Calculated properties

Ba<sub>2</sub>SiO<sub>2</sub>S<sub>2</sub>(010) (space group P2<sub>1</sub>/m), 9.1 Å film by MS-PBEl -> theoretical lowest direct bandgap 3.736 eV
InAl4P2As3 (space group Imm2) by HSE06 -> theoretical lowest direct bandgap 1.909 eV, hole eff. mass (directional harmonic avg.) 0.299 m_e
Pb2CdSeTe2 (space group C2/m) by LDA (remark: doubtful: the gap is so narrow that the bands may be crossed or inverted) -> theoretical lowest direct bandgap 0.656 eV
Re<sub>2</sub>SSe<sub>3</sub> (space group P-1) by HSE06+D3 -> theoretical lowest direct bandgap 1.782 eV
hafnium titanium tin sulfide Hf<sub>2</sub>Ti<sub>2</sub>SnS<sub>10</sub> (space group C2/m), isolated sheet, 1 layer by r2SCAN+rVV10+SOC -> theoretical lowest direct bandgap 1.042 eV
BiSb3Te6 (space group P21/m), (010) surface, 6.4 Å film by HSE06 (remark: doubtful) -> theoretical lowest direct bandgap 0.443 eV; vs lab value: bulk BiSb3Te6 (alloy, R-3m): band gap 0.17 eV (FTIR absorption edge)
francium gold bromide Fr<sub>5</sub>AuBr<sub>4</sub> (space group I4/mmm) by PBEsol -> theoretical lowest direct bandgap 2.393 eV
SrSnS2 (space group P21/m), (100) surface, 8.4 Å film by HSE06 -> theoretical lowest direct bandgap 1.998 eV
Cd<sub>2</sub>ZnS<sub>2</sub>Te(100) (space group Imm2), 4.1 Å film by r²SCAN -> theoretical lowest direct bandgap 2.321 eV
LaCuO3 (space group Pbcm) by HSE06 -> theoretical lowest direct bandgap 2.679 eV
KSbF<sub>6</sub> (space group Fm-3m) by r²SCAN -> theoretical lowest direct bandgap 6.246 eV
potassium lithium oxide KLiO (space group Cmce), (110) facet, 12.8 Å film by HISS -> theoretical lowest direct bandgap 3.096 eV
GaSiO<sub>3</sub> (space group P-31m) by MS-B86bl -> theoretical lowest direct bandgap 4.243 eV
In<sub>2</sub>PSb(110) (space group I-42d), 8.8 Å film by HISS -> theoretical lowest direct bandgap 1.880 eV
hafnium tin platinum selenide HfSn<sub>2</sub>PtSe<sub>8</sub> (space group Cm), isolated sheet, 1 layer by HSE06+D3 -> theoretical lowest direct bandgap 1.878 eV
mercury magnesium telluride HgMgTe<sub>2</sub> (space group R3m), (11-20) facet, 9.2 Å film by WC -> theoretical lowest direct bandgap 1.541 eV
Mg2Cd3Te5 (space group R3m), (11-20) surface, 4.6 Å film by HSE06 -> theoretical lowest direct bandgap 3.064 eV; vs lab value: Cd0.6Mg0.4Te (alloy, F-43m): band gap 2.35 eV (film, 5 K)
yttrium copper oxide Y<sub>2</sub>Cu<sub>2</sub>O<sub>5</sub> (space group C2/m), (010) facet, 7.8 Å film by HSE06 -> theoretical lowest direct bandgap 0.479 eV
GaAlSe3 (space group C2/m), sheet, 2 layers by HSE06+D3(BJ) -> theoretical lowest direct bandgap 2.521 eV, hole eff. mass (directional harmonic avg.) 2.152 m_e
lithium oxide Li<sub>2</sub>O (space group P4<sub>2</sub>/mnm), (001) facet, 9.2 Å film by GW (G₀W₀@r2SCAN) (remark: doubtful) -> theoretical lowest direct bandgap 5.647 eV
barium vanadium oxide BaV<sub>2</sub>O<sub>6</sub> (space group P2<sub>1</sub>/c), (010) facet, 10.6 Å film by HSEsol -> theoretical lowest direct bandgap 3.492 eV
SnGeSb4Te8 (space group Pm), sheet, 1 layer by HSEsol -> theoretical lowest direct bandgap 0.541 eV
CsAuTe (space group Pmma), (001) surface, 14.5 Å film by PBEsol+D3(BJ) -> theoretical lowest direct bandgap 1.244 eV
K<sub>2</sub>HOBr (space group P2<sub>1</sub>/m) by HSE06 -> theoretical lowest direct bandgap 5.095 eV
PtTeCl<sub>2</sub> (space group P-1), isolated sheet, 1 layer by HSE06 -> theoretical lowest direct bandgap 2.357 eV
Zr<sub>4</sub>S<sub>5</sub>SeTe<sub>2</sub> (space group Pm) by HSE06+D3(BJ) -> theoretical lowest direct bandgap 0.656 eV
NaAlP<sub>2</sub>Se<sub>6</sub> (space group C2), isolated sheet, 1 layer by LDA -> theoretical lowest direct bandgap 2.232 eV
K<sub>2</sub>CdSbH(010) (space group P2<sub>1</sub>/m), 4.8 Å film by HSEsol -> theoretical lowest direct bandgap 2.155 eV
Pb2CdS3 (space group Cmcm) by HSE06 -> theoretical lowest direct bandgap 1.488 eV
YScInN3 (space group Pmmn), (010) surface, 9.4 Å film by HSE06 -> theoretical lowest direct bandgap 2.519 eV
SnAt<sub>2</sub> (space group P6<sub>3</sub>mc), isolated sheet, 3 layers by HSE06 -> theoretical lowest direct bandgap 1.817 eV, hole eff. mass (directional harmonic avg.) 2.189 m_e
Cu2SiSe3 (space group Cmc21), (100) surface, 17.2 Å film by LDA -> theoretical lowest direct bandgap 0.997 eV